We ran DFT-HSE06 on CaK2Se2 in No. 164 (biaxially strained by +1.6% in the (10-10) plane, cell otherwise fixed) and found that its calculated direct gap E_g,dir is 2.912 eV, its strain energy is 2.375 meV per atom and its average in-plane stress (tensile positive) is 0.711 GPa.
When Lu3CuGeS7 in P63 is calculated with DFT-r2SCAN, the V/N is 19.8 A^3/atom.
We ran WC on CoGaHfPd in No. 216 and found that its calculated VBM–CBM gap is 0.00 eV.
When AgCo2Cu4Ti in No. 25 is calculated with DFT-PBEsol, the net magnetization is 0.12 μ_B/atom.
When MoNb4 in No. 87 is calculated with PET-OMat-S (machine-learned potential) (remark: without LO-TO splitting), the highest phonon wavenumber at q = 0 (without LO–TO splitting) is 212 cm^-1.
We ran DFT-r2SCAN on MnAlGe (manganese aluminum germanide) in No. 107 and found that its V/N is 12.8 A^3/atom. When MnAlGe (P4/nmm) is measured, the volume is 15.15 Å³/atom (diffraction).
We ran HSEsol on Pb3SnS2Se2 in Pmm2 (+1% uniaxial strain along [100]) and found that its calculated direct gap E_g,dir is 0.307 eV.
We ran vdW-DF-cx on Ge3HgPb2Te6 in No. 12 (at the lattice parameters of Pb2Sn3HgTe6) and found that its DOS within ~0.4 eV of E_F is 0.374 states/eV per atom.